Crystal & Symmetry & Case & Method & Remark & Result & measured \\
\hline
CsSbN2 & Fd-3m & - & MACE-MPA-0 (machine-learned potential) & - & energy of formation 0.34 eV per atom & - \\
NpPd2Ge2 & I4/mmm & - & GGA-PBEsol & - & lattice constant a 4.113 Å; lattice constant c 10.47 Å; density 11.16 g/cm³; mean distance to the nearest neighbour 2.591 Å & a = 4.252, c = 10.11 Å (ThCr2Si2 type, X-ray powder diffraction) \\
B2SbAs & Cm & +3% [100] uniaxial strain & GW (G₀W₀@r2SCAN) & - & calculated band gap 1.16 eV & - \\
AgCu2SnSe4 & I-42m & - & SevenNet-l3i5 (machine-learned potential) & - & energy of formation -0.25 eV per atom & - \\
Cu2ZnSnO4 & P-1 & atomic ordering with P-1 symmetry & r²SCAN & - & volume 12.5 Å³ per atom & - \\
Ta8Co3NiAl12 & R-3m & at p = 10 GPa & r²SCAN & - & volume 13.9 Å³ per atom & - \\
Mg4La2PtZn & Amm2 & - & GGA-PBEsol & - & bulk modulus 55 GPa & - \\
HfFeMg4 & F-43m & - & mBEEF & not the ground state & net moment 0.10 μB per atom & - \\
Ti2Rh4Ni2B & I4/mmm & - & r²SCAN & - & density of states within about 0.2 eV of the Fermi level 0.638 states/eV per atom; shear modulus (Hill average) 92.53 GPa; Young's modulus (Hill average) 245.6 GPa; elastic constant C11 393.4 GPa; elastic constant C12 153.2 GPa; elastic constant C13 177.0 GPa & - \\
Lu3ScO6 & R-3 & - & SevenNet-0 (machine-learned potential) & - & shear modulus (Hill average) 68.08 GPa; Young's modulus (Hill average) 178.1 GPa; elastic constant C11 261.2 GPa; elastic constant C12 98.29 GPa; elastic constant C13 116.8 GPa; elastic constant C33 209.2 GPa & - \\
Ni3Ag & Pm-3m & - & r2SCAN+SOC & - & net moment 0.43 μB per atom & - \\
HfV2N & P4/nmm & - & HSE & - & lowest optical phonon at the zone centre (negative if imaginary) -126.9 cm⁻¹ & - \\
Ag2Cr2SnS6 & C2/m & 33% unlike-species pairs, C2/m ordering & PBEsol+DMFT & - & largest lasting moment of a d shell in the paramagnet 3.138 μB; largest instantaneous moment of a d shell 3.350 μB & - \\
InN & F-43m & at 15 GPa & B3LYP & - & volume 14.6 Å³ per atom & InN (P63mc) at ambient pressure: volume 15.39 Å³/atom (diffraction) \\
ZrIrGa5 & P4/mmm & - & MACE-MPA-0 (machine-learned potential) & - & elastic constant C44 57.11 GPa; Poisson's ratio (Hill average) 0.322; longitudinal speed of sound in a polycrystal 4.581 km/s; transverse speed of sound in a polycrystal 2.350 km/s; elastic Debye temperature 302.9 K & - \\
C4H12CuN2O4 & P2_1/c & at p = 1 GPa & DD-r2SCANH & - & net moment 0.04 μB per atom & - \\